Within r²SCAN, Y substituting for vanadium (site 1 of 3) in monoclinic Ba<sub>2</sub>V<sub>3</sub>O<sub>9</sub> (space group #4) (1 in 6) (remark: doubtful) is found to have a largest local spin magnetic moment μ<sub>spin</sub> of 0.000 μ_B.

a (11-20)-oriented rhombohedral LiTbSe<sub>2</sub> surface (space group #166) (4.0 Å film) was studied in HSE, where its largest local spin magnetic moment μ<sub>spin</sub> equals 5.923 μ_B.

A sheet of U4O8BrCl3 was studied in optB86b-vdW+U+SOC, where its largest local spin magnetic moment μ<sub>spin</sub> equals 0.831 μ_B and its highest atom-resolved orbital moment m<sub>L</sub> in absolute value equals 1.804 μ_B.

Within r2SCAN+D3(BJ), UO2Br (space group Cmcm) is found to have a largest local spin magnetic moment μ<sub>spin</sub> of 0.861 μ_B.

a (101)-oriented tetragonal vanadium dioxide surface (space group #87) (8.1 Å film) was studied in HSE, where its largest local spin magnetic moment μ<sub>spin</sub> equals 1.592 μ_B.

Within r²SCAN, a (110)-oriented monoclinic VInF<sub>3</sub> surface (space group #12) (11.1 Å film) is found to have a largest local spin magnetic moment μ<sub>spin</sub> of 2.018 μ_B.

Within HSE, the (001) surface of NaCrF6 (space group Fm-3m) (4.1 Å film) is found to have a largest local spin magnetic moment μ<sub>spin</sub> of 0.900 μ_B.

Within revM06, Hf substituting for Sr (8-fold site) in β-Sr2SiO4 (space group P21/c) (1 in 8) (remark: doubtful: differences from other cells or methods may come from unequal k-meshes, smearings or other settings) is found to have a largest local spin magnetic moment μ<sub>spin</sub> of 1.145 μ_B.

Within HSE, the (100) surface of Pb2FeTaO6 (space group I4/m) (11.2 Å film) (remark: not the ground state) is found to have a largest local spin magnetic moment μ<sub>spin</sub> of 4.048 μ_B.

Within optB88-vdW, a (110)-oriented tetragonal Mn<sub>2</sub>Au<sub>3</sub>Al surface (space group #99) (4.8 Å film) is found to have a largest local spin magnetic moment μ<sub>spin</sub> of 4.228 μ_B.

Within GGA-PBEsol, Al substituting for Mo (site 3 of 3) in a sheet of W2Mo3S2Se8 (1 in 6) is found to have a largest local spin magnetic moment μ<sub>spin</sub> of 0.361 μ_B.

Be substituting for Si in SiO2 (space group P6322) (1 in 12) was studied in r²SCAN (remark: doubtful: the cell's symmetry or starting geometry may have kept it from a lower structure), where its largest local spin magnetic moment μ<sub>spin</sub> equals 0.371 μ_B.

Within HSEsol, trigonal CaMgRu<sub>2</sub>O<sub>6</sub> (space group #149) (remark: not the ground state) is found to have a largest local spin magnetic moment μ<sub>spin</sub> of 1.453 μ_B.

Within HSE, a (11-20)-oriented rhombohedral BaOsF<sub>6</sub> surface (space group #148) (11.2 Å film) is found to have a largest local spin magnetic moment μ<sub>spin</sub> of 1.231 μ_B.

rhombohedral InCrO<sub>2</sub> (space group #166) was studied in HSE, where its largest local spin magnetic moment μ<sub>spin</sub> equals 2.640 μ_B.

a (001)-oriented orthorhombic europium(II) hydride surface (space group #62) (6.9 Å film) was studied in BEEF-vdW, where its largest local spin magnetic moment μ<sub>spin</sub> equals 6.653 μ_B.

a (110)-oriented post-perovskite calcium iridate surface (9.0 Å film) was studied in r²SCAN (remark: doubtful), where its largest local spin magnetic moment μ<sub>spin</sub> equals 0.504 μ_B.

Within GGA-PBEsol, the (010) surface of In2MnZr2S6 (space group C2/m) (16.3 Å film) (remark: not the ground state) is found to have a largest local spin magnetic moment μ<sub>spin</sub> of 4.082 μ_B.

Experiment gives V5S8 (C2/m) an ordered moment of 1.5 μB (for V, neutron diffraction). monoclinic pentavanadium octasulfide (space group #12) was studied in HSE12s, where its largest local spin magnetic moment μ<sub>spin</sub> equals 1.955 μ_B.

a (11-20)-oriented hexagonal HNiOCl surface (space group #186) (5.0 Å film) was studied in HISS, where its largest local spin magnetic moment μ<sub>spin</sub> equals 1.760 μ_B.

Within TASK, monoclinic neodymium dioxide (space group #12) is found to have a largest local spin magnetic moment μ<sub>spin</sub> of 2.879 μ_B.

Within r²SCAN, Pb substituting for Ti in tetragonal K<sub>2</sub>TiFeO<sub>6</sub> (space group #99) (1 in 4) is found to have a largest local spin magnetic moment μ<sub>spin</sub> of 2.138 μ_B.

trigonal BaMnWO<sub>6</sub> (space group #149) was studied in HSE, where its largest local spin magnetic moment μ<sub>spin</sub> equals 2.765 μ_B.

Within r²SCAN, neutral F at an interstitial site in trigonal NaFeAlH<sub>6</sub> (space group #149) (72-atom cell) (remark: doubtful: the cell's symmetry or starting geometry may have kept it from a lower structure) is found to have a largest local spin magnetic moment μ<sub>spin</sub> of 0.150 μ_B.